First-principles data

In experiments on WS2 (P63/mmc), the smallest direct gap is 2.0 eV (300 K, A exciton transition energy, exciton binding not added). Calculations on 2H-WS2 (P63/mmc) with HSE yield a theoretical least direct gap of 2.24 eV.
With r²SCAN, we obtain for MgZrO3 (R-3) a formation energy of -3.38 eV/atom.
With r²SCAN, we obtain for the (210) face of orthorhombic NbAl₂ intermetallic (Pnma) a work function of 4.50 eV.
Calculations on monoclinic indium gallium telluride InGaTe₃ (Cc) with HSE yield a theoretical least direct gap of 1.44 eV, a density of 5.43 g/cm³ and an energy above competing phases of 3 meV/atom.
With DD-RSH-CAM with spin-orbit coupling, we obtain for orthorhombic strontium calcium tungsten nitride SrCa₂WN₄ (Pbca) a theoretical band gap of 4.39 eV.
With r²SCAN, we obtain for rhombohedral tantalum telluride Ta₃Te₂ (R32) a spin polarisation of the current, negative for the minority spin of 0.00 %, a lowest plasma frequency of any direction of 2.66 eV, a highest plasma frequency of any direction of 2.79 eV, a resistivity times mean free path of 18.5 10⁻¹⁶ Ω m², a resistivity times mean free path, along the best axis of 18.0 10⁻¹⁶ Ω m² and a resistivity times mean free path, along the worst axis of 19.5 10⁻¹⁶ Ω m².
Calculations on cubic Co₇Ir intermetallic (Fm3̄m) with r²SCAN yield a volume of 11.5 Å³/atom.
Experimentally, NbTe4 (P4/mcc) has a volume of 27.67 Å³/atom (diffraction). Calculations on tetragonal niobium telluride NbTe₄ (P4/ncc) with r2SCAN+rVV10 yield a volume of 29.7 Å³/atom.
Calculations on orthorhombic Ca₂Si (Pnma) with HSE yield a volume of 27.7 Å³/atom.
With HSE06 with spin-orbit coupling, we obtain for Hg2GeF6 (R3m) a theoretical band gap of 2.69 eV.
Calculations on orthorhombic BaSi2 (Pnma) with MPB, on r2SCAN with the gap of HSE06 (remark: the shortest wavelength that was tried) yield a shortest wavelength at which a waveguide's dispersion is anomalous of 1077 nm.
Calculations on V2AlB6 (P6/mmm) with r2SCAN, from the optical spectrum yield a plasma energy of the free electrons of 4.43 eV.
Calculations on hexagonal Hf₂VAl₃ intermetallic (P6₃/mmc) with r²SCAN yield a largest atomic moment of 2.05 μB, a magnetisation of 0.23 T, a size of the spin polarisation at Fermi level of 56 % and a lead of parallel spins over the best other order of 158 meV per magnetic atom.
With HSE, we obtain for monoclinic calcium scandium telluride CaSc₂Te₄ (P2/m) a theoretical least direct gap of 0.91 eV and a theoretical band gap with spin-orbit coupling of 0.61 eV.
With r²SCAN, we obtain for the (110) face of cubic bismuth iridium oxide Bi₂Ir₂O₇ (Fd3̄m) a surface energy of 1.28 J/m2.
Calculations on Y4InTe3 (Cmmm) with r2SCAN, for the best-conducting or the mean polarisation (remark: above a zero of ε1 at 0.87 eV that is too damped to count) yield an energy of the lowest plasmon for the best-conducting or the mean polarisation of 15.11 eV.
With r2SCAN, with independent particles, we obtain for trigonal strontium magnesium tantalum oxide Sr₃MgTa₂O₉ (P3̄m1) (gap: own) a highest principal long-wave refractive index of 2.06 and an energy of the single oscillator that stands for its dispersion of 8.2 eV.
Calculations on ZrVO4 (P2/c) with r²SCAN yield a theoretical band gap of 0.31 eV.
With the bands' velocities (r2SCAN, with PBEsol's spin-orbit correction), we obtain for hexagonal zirconium iridium antimonide Zr₆IrSb₂ (P6̄2m) a plasma energy in r2SCAN, with any correction for spin-orbit coupling of 3.29 eV.
Calculations on orthorhombic molybdenum cobalt silicide MoCoSi (Pnma) with GGA-PBEsol yield a magnetic moment of 0.00 μB/atom.
With r2SCAN+rVV10, we obtain for the (211) face of tetragonal SnMg₂GeP₄ (I4̄) a surface energy of 1.02 J/m2.
With phonons alone in r2SCAN, at 300 K, we obtain for hexagonal Ba₂RhAg intermetallic (P6₃/mmc) a mean free path of electrons at 300 K in r2SCAN, with any correction for spin-orbit coupling of 30.1 nm and a phonon-limited resistivity at 300 K of 29.97 μΩ cm.
With phonons at Γ and the response to a field (r2SCAN+rVV10), we obtain for HgCd2S3 (Cc) a static permittivity, as AMSET was given it of 12.1 and a polar phonon's effective energy of 26 meV.
Calculations on double perovskite PtZnLa₂O₆ with r2SCAN+rVV10 yield a density of 8.43 g/cm³, an energy above competing phases of -52 meV/atom and a cohesive energy of 5.86 eV/atom.
With r2SCAN+U, we obtain for brannerite-type V₂MnO₆ (C2/m) (remark: the magnetic order is undecided) a magnetic moment of 0.56 μB/atom.
Calculations on the (11-20) surface of ScNbPd2Sn2 (R3m) with r²SCAN yield a work function of 4.25 eV.
With HSE, we obtain for orthorhombic lutetium indium oxide LuInO₃ (Ibca) a magnetic moment of 0.00 μB/atom.
Calculations on cubic scandium aluminum oxide Sc₃Al₅O₁₂ (Ia3̄d) with r2SCANh (remark: without LO-TO splitting) yield a highest zone-center phonon of 937 cm-1.
With r2SCAN+rVV10, we obtain for Bi4SeS2 (R-3m) a bulk modulus of 39 GPa.
With r2SCAN+rVV10, for the best-conducting or the mean polarisation, we obtain for monoclinic barium palladium antimonide BaPd₃Sb₂ (C2/m) (remark: above a zero of ε1 at 2.62 eV that is too damped to count) an energy of the lowest plasmon for the best-conducting or the mean polarisation of 11.86 eV.
As measured, Sr2SnS4 (orthorhombic) has a density of 3.76 g/cm³ (calculated from X-ray cell). With HSE, we obtain for orthorhombic strontium tin sulfide Sr₂SnS₄ (Ama2) a theoretical least direct gap of 3.65 eV, a theoretical band gap with spin-orbit coupling of 3.61 eV, a density of 3.65 g/cm³ and an energy above competing phases of 30 meV/atom.
With r2SCAN+rVV10, we obtain for triclinic ruthenium molybdenum selenide RuMo₂Se₄ (P1̄) (temperature: 780, grain: 50) a lattice thermal conductivity along c at 780 K by the Boltzmann equation in r2SCAN of 3.44 W/(m K).